DFT results

Crystal & Space group & System & Theory & Remark & Result & observed \\
\hline
YSc2N3 & P2/m & - & SevenNet-l3i5 (machine-learned potential) & - & G_VRH 121.5 GPa; E_Hill 297.7 GPa; Hill-averaged Poisson ratio 0.226; longitudinal wave velocity of the polycrystalline aggregate 8.439 km/s; polycrystalline shear wave velocity 5.023 km/s; elastic-constant Debye temperature T_D 709.7 K & - \\
Ca2AlTaO6 & P4/mmm & - & DFT-PBEsol & - & ρ 5.531 g cm⁻³; average nearest-neighbor distance ⟨d_NN⟩ 2.033 angstrom; length of lattice vector a 3.871 angstrom; cell length c 7.695 angstrom; average distance from the Ca site to its 12 nearest neighbors 2.746 angstrom & - \\
Hf8C3N3 & C2/m & +1% biaxial strain in the (001) plane & DFT (r2SCAN) & - & length of lattice vector a 10.36 angstrom; lattice constant b 4.605 angstrom; cell length c 9.063 angstrom; ρ 12.95 g cm⁻³; average nearest-neighbor distance ⟨d_NN⟩ 2.236 angstrom; shortest center-to-vertex distance in the Hf coordination polyhedron 2.197 angstrom & - \\
MnNiCl4 & - & sheet, on the lattice of CdNiCl4 & r2SCAN+rVV10 & - & net spin moment 1.17 Bohr magnetons per atom & - \\
In2GaBAs4 & I-4 & (100) in-plane biaxial strain of -1% & AM05 & - & harmonic mean of the directional hole effective masses 0.103 m₀ & - \\
NiCu & R-3m & fixed IrCu cell & DFT-PBEsol & - & avg. Fermi velocity v_F 2.923 10⁵ m/s; maximum site-projected spin moment 0.330 Bohr magnetons & - \\
LiH & Fm-3m & (001) in-plane biaxial strain of +2% & DFT-PBEsol & - & calculated minimum direct band gap 2.717 eV & - \\
RbSnBr3 & Pm-3m & (111) in-plane biaxial strain of +0.5% & PBE+D3(BJ)+SOC & - & calculated E_gap 0.26 eV & - \\
AgAuF4 & I4/mcm & (001) in-plane biaxial strain of +1% & DFT (r2SCAN) & - & out-of-plane strain ε_⊥ for the (001) orientation -1.177 % & - \\
WMoS4 & - & sheet & rev-vdW-DF2 & - & electron affinity χ 4.25 eV & - \\
WMo3SSe7 & - & sheet, +1% biaxial strain in its plane & LAK & doubtful & harmonic mean of the directional hole effective masses 0.532 m₀ & - \\
Ti2Co12P7 & P-6 & - & DFT-PBEsol & - & formation enthalpy -0.83 eV/atom & - \\
Sn2S3Se & Cm & - & PBE+D3(BJ) & - & V/N 23.3 Å³/atom & - \\
CsCl-type CoSi & - & - & DFT-PBE & - & near-Fermi-level density of states (DOS, window half-width ≈ 0.2 eV) 0.840 states/eV per atom; avg. Fermi velocity v_F 2.579 10⁵ m/s; spin polarization near the Fermi level -58.08 %; maximum site-projected spin moment 0.593 Bohr magnetons; direction-averaged Drude plasma frequency 5.475 eV; (ρλ)_avg over directions 8.498 10⁻¹⁶ Ω m² & - \\
LiAlHf2O6 & Pmm2 & - & DFT (r2SCAN) & - & formation enthalpy -3.18 eV/atom & - \\
Pb6SSe2Te3 & C2/m & (001) in-plane biaxial strain of +2.4% & DFT-PBEsol & - & largest Se–ligand distance in the first coordination shell 3.091 angstrom; out-of-plane strain ε_⊥ for the (001) orientation -2.685 % & - \\
SnZn4S3Se2 & R3m & - & PET-MAD-S 1.6+D3(BJ) (machine-learned potential) & - & min. optical phonon freq. at Γ (imag. as negative) 20.45 1/cm & - \\
CaMgGeSe3 & P-6 & - & DFT-PBE & - & V/N 25.9 Å³/atom & - \\
MnSe2O6 & P21/c & - & DFT-PBE & - & length of lattice vector a 5.133 angstrom; lattice constant b 6.910 angstrom; cell length c 8.959 angstrom; ρ 3.910 g cm⁻³; average nearest-neighbor distance ⟨d_NN⟩ 1.764 angstrom; β angle of the conventional unit cell 124.3 ° & a = 5.061, b = 6.66 Å (single crystal, single-crystal X-ray diffraction, on the paper's own axes) \\
Li2ScBiS4 & C2/m & - & DFT (r2SCAN) & - & V/N 19.7 Å³/atom & - \\
InTiO3 & Pm-3m & - & DFT (r2SCAN) & - & formation enthalpy -2.28 eV/atom & - \\
HfC & P63/mmc & started as NiAs type & DFT (r2SCAN) & - & V/N 13.3 Å³/atom & - \\
TaZrSi2 & R-3m & +2% equibiaxial strain in (0001), other strain components zero & DFT (r2SCAN) & doubtful & avg. Fermi velocity v_F 5.105 10⁵ m/s & - \\
α-CsPbI3 & Pm-3m & - & PET-OMAD-S+D3(BJ) (machine-learned potential) & - & V/N 46.4 Å³/atom & CsPbI3 (Pnma): volume = 47.46 Å³/atom (295 K, diffraction) \\